GGA-PBEsol run on Hf3Ta2NbC6 (P-3m1) finished: density of states within about 0.4 eV of the Fermi level = 0.275 states/eV per atom, shear modulus (Hill average) = 215.2 GPa, Young's modulus (Hill average) = 518.8 GPa, elastic constant C11 = 570.9 GPa, elastic constant C12 = 139.4 GPa, elastic constant C13 = 170.3 GPa
rSCAN run on YTa2Si2C (P4/mmm) finished: energy of formation = -0.62 eV/atom
r²SCAN+D3(BJ) run on Ga5AlP4As2 (P3m1) finished: hole mass (harmonic mean over directions) = 0.229 m_e
GGA-PBEsol run on Cs2ZnF5 (P4/mmm) finished: density of states within about 0.4 eV of the Fermi level = 0.583 states/eV per atom, shear modulus (Hill average) = 11.63 GPa, Young's modulus (Hill average) = 29.80 GPa, elastic constant C11 = 36.17 GPa, elastic constant C12 = 6.66 GPa, elastic constant C13 = 18.90 GPa
HSE run on NaLiSe (P42/mmc) finished: calculated smallest direct gap = 3.477 eV
GGA-PBEsol run on ordered TiTa0.5Nb0.5C2 (Pmmm) finished: density of states within about 0.2 eV of the Fermi level = 0.309 states/eV per atom, shear modulus (Hill average) = 218.0 GPa, Young's modulus (Hill average) = 527.3 GPa, Poisson's ratio (Hill average) = 0.209, longitudinal speed of sound in a polycrystal = 8.468 km/s, transverse speed of sound in a polycrystal = 5.134 km/s
MACE-MPA-0 (machine-learned potential) run on BaLaCuO4 (I4mm) finished: bulk modulus = 90 GPa
r²SCAN+rVV10 run on Y3RuNi2 (P4/mmm) finished: energy of formation = -0.35 eV/atom
MS2 run on TaSiCSn (R3m) finished: density of states within about 0.2 eV of the Fermi level = 0.728 states/eV per atom, mean Fermi velocity = 3.310 10⁵ m/s
HSE run on B20 NiSi (P213), -1.2% uniaxial strain along [111] finished: volume = 11.1 Å³/atom; vs lab value: unstrained NiSi (Pnma): volume 12.09 Å³/atom (diffraction)
HSE run on MoTiSiGe3 (C2), under biaxial strain of -2.25% in the (010) plane finished: calculated band gap = 0.00 eV
MS-B86bl run on ZrNbRuN3 (P6322) finished: volume = 11.0 Å³/atom
MACE-MPA-0 (machine-learned potential) run on BaAs2Bi (C2/m) (remark: without LO-TO splitting) finished: top optical phonon = 191 cm-1
vdW-DF3-opt1 run on In3SnGe2Sb3 (R3) finished: energy of formation = 0.03 eV/atom
PBEsol+SOC run on B5N3P2 (Imm2) finished: energy of formation = -0.59 eV/atom
RPA@r²SCAN run on Mo2Rh (I4/mmm) finished: energy of formation = -0.04 eV/atom
GGA-PBEsol run on BaPt3Ag2 (P6/mmm) finished: bulk modulus = 133 GPa
GGA-PBEsol run on CsLi2Cl2I (P21/m) finished: calculated smallest direct gap = 4.747 eV
evGW0@r²SCAN run on ordered In0.2Al0.8Sb (I-4) finished: calculated smallest direct gap = 2.068 eV
r²SCAN run on Mg3ZnO4 (Pmmm), +1.2% biaxial strain in the (001) plane finished: energy relative to the unstrained cell = 3.016 meV/atom, mean in-plane stress, positive in tension = 4.463 GPa
DFT-LDA run on ordered Cs0.5Rb1.5Se (P-4m2) finished: hole mass (harmonic mean over directions) = 2.027 m_e
DFT-LDA run on ZrNbGa4 (F-43m) finished: density of states within about 0.4 eV of the Fermi level = 0.340 states/eV per atom
HSE run on CaPdPtGe2 (I-4m2) finished: calculated band gap = 0.00 eV
HSEsol run on Pt2Cu5Ni (I4/mmm), under biaxial strain of -1% in the (100) plane (remark: doubtful: the average over energy may be far from the value at the Fermi level itself, and can even change the other way) finished: density of states within about 0.2 eV of the Fermi level = 0.346 states/eV per atom
HSE run on Mg2NbPd3 (P4/mmm) finished: bulk modulus = 128 GPa
RPA@r²SCAN run on hexagonal TaB2 finished: energy of formation = -0.67 eV/atom; vs lab value: formation enthalpy -50.2 kcal/mol
GGA-PBEsol run on Ta3MoSi2C2 (P3m1) finished: lowest optical phonon at the zone centre (negative if imaginary) = 88.75 cm⁻¹, resistivity from phonons at 300 K (in the basal plane) = 25.33 μΩ cm, resistivity from phonons at 300 K (along c) = 31.91 μΩ cm, electron-phonon coupling constant λ = 0.459, electrons' mean free path at 300 K = 6.196 nm
vdW-DF-cx run on CaPbSe2 (P4/mmm) finished: calculated smallest direct gap = 0.793 eV
vdW-DF2 run on Rb2YScS4 (P2/m) finished: hole mass (harmonic mean over directions) = 0.574 m_e, shear modulus (Hill average) = 28.03 GPa, Young's modulus (Hill average) = 69.56 GPa, highest zone-centre vibration of the computed cell = 278.3 cm⁻¹, Poisson's ratio (Hill average) = 0.241, longitudinal speed of sound in a polycrystal = 4.993 km/s
r²SCAN run on CuAl (Cmme), lattice fixed to that of AgAl finished: mean distance to the nearest neighbour = 2.709 Å, mean distance from the Cu site to its 12 nearest neighbours = 2.851 Å
r²SCAN run on KTlO2 (P-3m1) finished: calculated band gap = 1.31 eV
GGA-PBEsol run on Lu2BiSbO6 (R3) finished: mean electron mass = 0.73 m_e